DFT results

When a sheet of CrCoCl6 is calculated with DFT (PBEsol), the calculated electronic band gap is 1.08 eV.

We ran RPBE on Al4RhRu3 in Im-3m and found that its calculated electronic band gap is 0.00 eV.

When Sn2TeS in P4/mmm (on the lattice of Pb2TeS) is calculated with DFT (PBEsol), the mean nearest-neighbor separation is 3.103 Å and the mean distance between the tin site and the 6 closest atoms is 3.104 Å.

When ZrMn6Al3As3 in P-6m2 is calculated with DFT-LDA (remark: doubtful: it includes the strain energy of another functional's geometry), the E_form is -0.30 eV/atom.

We ran DFT (PBE) on hexagonal Mg2Ni in P6222 (at 20 GPa) and found that its cell volume per atom is 14.0 Å³/atom. Measurements on Mg2Ni (P6222) at ambient pressure find a volume of 17.25 Å³/atom (diffraction).

When a sheet of NbSe2 (niobium diselenide) (under an in-plane biaxial strain of +0.75%) is calculated with DFT-LDA, the softest optical mode frequency at q = 0 (negative if unstable) is 130.5 cm-1.

When BiTe in Fm-3m is calculated with LAK, the cell volume per atom is 36.4 Å³/atom. As measured, it has a volume of 33.85 Å³/atom (diffraction).

When rock-salt scandium phosphide is calculated with DFT (PBEsol), the density is 3.479 g/cc, the mean nearest-neighbor separation is 2.627 Å, the lattice parameter along the a axis is 5.253 Å and the mean distance between the scandium site and the 6 closest atoms is 2.627 Å. When it is measured, the density is 3.364 g/cm³ (X-ray) and a = 5.312 Å (NaCl type).

When PtZrSi in F-43m (biaxial ε_∥ = -0.5%, (001) plane) is calculated with LDA (VWN), the calculated lowest direct bandgap is 1.805 eV.

When Ni2Pt in Cmmm is calculated with MEAM (force field), the energy relative to the I4/mmm ordering is -78.37 meV/atom.

We ran PET-OMat-S (machine-learned potential) on Al3In2Sc3N8 in C2/m and found that its E_form is -1.01 eV/atom.

When FeCrO3 in R32 is calculated with PBE+U, the net magnetic moment μ is 0.00 μ_B/atom.

We ran DFT-LDA on PbSbAsO6 in P-31c (biaxial ε_∥ = -1.2%, (0001) plane) and found that its effective mass of electrons is 0.35 m0.

When AlSe (aluminum monoselenide) in C2/m is calculated with PET-OMat-S+D3(BJ) (machine-learned potential), the softest optical mode frequency at q = 0 (negative if unstable) is 104.7 cm-1.

We ran DFT (PBE) on PdRuSi4 in R-3m and found that its DOS near E_F (about ±0.2 eV) is 0.370 states/eV per atom.

We ran r2SCAN+rVV10 on As2CoAlO6 in Pmm2 and found that its net magnetic moment μ is 0.40 μ_B/atom.